Na2OsO4 (P-62m): calculated and measured properties

Lattice constant a: calculated: DFT-PBE 9.696 Å | lab: 9.613 Å (hexagonal, powder, 300 K, synchrotron XRD)
Lattice constant c: calculated: DFT-PBE 3.198 Å | lab: 3.157 Å (hexagonal, powder, 300 K, synchrotron XRD)